PBEsol run on Mn2SiGe in P21 finished: net magnetic moment = 0.5 μB per atom [observed: MnSi0.5Ge0.5 (alloy, B20 cubic chiral, P213): saturation moment per atom 0.5 μB (high-field magnetization)]
PBE run on Bi2O2Se in I4/mmm, (101) facet, 3.7 Å thick layer finished: mean distance to the nearest neighbour = 2.299 Å, distance between the film's outermost nuclei = 1.988 Å, shortest distance between two atoms = 2.132 Å
r2SCAN+rVV10 run on r-BN in R3m, sheet, 1 layer finished: ionization potential = 6.0 eV
PET-MAD-S 1.6 (machine-learned potential) run on Mg6GaSb in Pmm2, neutral antimony vacancy defect (VSb), 32 atoms per supercell, pure elements as reference finished: formation energy = 1.3 eV
HSE06@PBE run on zinc-blende InP in F-43m, (110) surface, 8.4 Å film finished: electron affinity = 3.8 eV [observed: electron affinity 4.4 eV ((110) face, derived from the photoelectric threshold)]
MACE-MPA-0 (machine-learned potential) run on CdZnO2 in P3m1 finished: bulk modulus = 106 GPa
WC run on ScGa2AlO6 in R3, oxygen-site nitrogen (NO) (site 2 of 2), 16.7% N substitution finished: calculated widest gap near the Fermi level = 2.661 eV, calculated gap between filled and empty levels = 0.326 eV
LDA run on Mo3W3CoIr in R3 finished: density of states within about 0.4 eV of the Fermi level = 1.150 states/eV per atom, spin polarisation near the Fermi level = -5.65 %, largest spin moment on one atom = 0.909 μB
WC run on Mg3H2Cl4 in I4/mmm, neutral magnesium vacancy defect (VMg) (4-fold site), periodic cell with 36 atoms finished: net spin moment of the cell = 1.941 μB, largest spin moment on one atom = 0.146 μB
r²SCAN run on pyrite-type PdSe2, (111) facet, 7.2 Å thick layer (remark: doubtful: it includes the strain energy of another functional's geometry) finished: surface energy = 0.7 J/m²
PBE run on CeHfO4 in P4/mmm finished: volume = 12 Å³ per atom
r²SCAN run on YAlO3 in R32, Ti substituting for Y, 25% Ti finished: net spin moment of the cell = 0.999 μB, largest spin moment on one atom = 0.806 μB